{"formula": "SnGe₅N₈", "sg": "F4̄3m, cubic", "case": "-1.6% isotropic strain within the (001) plane", "xc": "HISS", "computed smallest direct gap [eV]": 3.977}
{"formula": "ZnPtTaLi", "sg": "F4̄3m, cubic", "xc": "HSE06", "computed smallest direct gap [eV]": 1.544}
{"formula": "BeTe", "sg": "F-43m", "case": "-0.5% uniaxial strain along [001]", "expt.": "unstrained BeTe (F-43m): smallest direct gap = 4.2 eV", "xc": "PBEsol", "computed smallest direct gap [eV]": 3.557}
{"formula": "AlGa₇S₈", "sg": "P3m1, trigonal", "xc": "GW (G₀W₀@HSE06)", "computed smallest direct gap [eV]": 3.438}
{"formula": "Ge3Si3C2", "sg": "Pmm2", "xc": "r2SCAN+SOC", "remark": "doubtful: the gap is so narrow that the bands may be crossed or inverted", "computed smallest direct gap [eV]": 0.086}
{"formula": "Li3AgBr3I", "sg": "Cm", "xc": "PBEsol", "computed smallest direct gap [eV]": 3.098}
{"formula": "Sn₂NiFeNb₂", "sg": "I4̄2d, tetragonal", "xc": "r2SCAN", "computed smallest direct gap [eV]": 0.981}
{"formula": "Bi₂Li₅K", "sg": "P3m1, trigonal", "xc": "HSE06", "computed smallest direct gap [eV]": 0.393}
{"formula": "SrCd₂O₃", "sg": "P3̄m1, trigonal", "xc": "HSE06", "computed smallest direct gap [eV]": 2.221}
{"formula": "wurtzite indium monoantimonide", "sg": "P6₃mc, hexagonal", "case": "sheared by +5.4% between the [11̄00] and [0001] axes", "expt.": "unstrained InSb (cubic, F-43m): band gap = 0.18 eV (300 K)", "xc": "M06-2X", "remark": "doubtful", "computed smallest direct gap [eV]": 2.661}
{"formula": "strontium molybdate(VI) (SrMoO₄)", "sg": "Cmcm, orthorhombic", "xc": "MN12-SX", "computed smallest direct gap [eV]": 5.641}
{"formula": "ScAlCO", "sg": "R-3m", "xc": "B3PW91", "computed smallest direct gap [eV]": 2.726}
{"formula": "Cu₂Sc₂Ba₃O₅Se₂", "sg": "I4/mmm, tetragonal", "expt.": "band gap = 3.09 eV (powder, diffuse reflectance)", "xc": "PBEsol", "computed smallest direct gap [eV]": 1.544}
{"formula": "ScLiCs₂Cl₆", "sg": "Fm3̄m, cubic", "xc": "TASK", "computed smallest direct gap [eV]": 4.891}
{"formula": "Au₂AsPO₈", "sg": "C2, monoclinic", "case": "uniaxial [010] strain of +1.2%", "xc": "DD-RSH-CAM", "computed smallest direct gap [eV]": 5.411}
{"formula": "selenium disulphide (SeS₂)", "sg": "C2, monoclinic", "case": "uniaxial [010] strain of +1%", "xc": "DD-RSH-CAM", "computed smallest direct gap [eV]": 3.044}
{"formula": "HgAg₂GeSe₃Te", "sg": "Cm, monoclinic", "case": "at 3 GPa", "xc": "HSE12", "computed smallest direct gap [eV]": 0.828}
{"formula": "15R-zinc monosulfide", "case": "-0.8% isotropic strain within the (0001) plane", "expt.": "unstrained ZnS (cubic, F-43m): band gap = 3.68 eV (298 K)", "xc": "rev-vdW-DF2", "computed smallest direct gap [eV]": 2.043}
{"formula": "InCsS₂", "sg": "C2/c, monoclinic", "xc": "evGW@r2SCAN", "computed smallest direct gap [eV]": 4.740}
{"formula": "ZnCdMg₂O₄", "sg": "I4̄2m, tetragonal", "xc": "LC-ωPBE", "computed smallest direct gap [eV]": 8.312}
{"formula": "SiH₃I", "sg": "Pmn2₁, orthorhombic", "case": "cell parameters taken from SiH₃Br", "xc": "HSE12s", "computed smallest direct gap [eV]": 4.694}
{"formula": "BaTiO3", "sg": "Amm2", "case": "+0.75% shear strain between [001] and [010]", "expt.": "unstrained BaTiO3 (P4mm): smallest direct gap = 3.05 eV (298 K, optical absorption)", "xc": "HSE06", "computed smallest direct gap [eV]": 4.181}
{"formula": "silver tetrathioarsenate (Ag₃AsS₄)", "sg": "Pmn2₁, orthorhombic", "xc": "r2SCANh+SOC", "computed smallest direct gap [eV]": 1.552}
{"formula": "In₅P₂As₃", "sg": "I4̄m2, tetragonal", "case": "cell parameters taken from In₅P₂Sb₃", "expt.": "In5P2As3 (alloy, F-43m): band gap = 0.79 eV (film, 77 K, photoluminescence)", "xc": "HISS", "computed smallest direct gap [eV]": 0.360}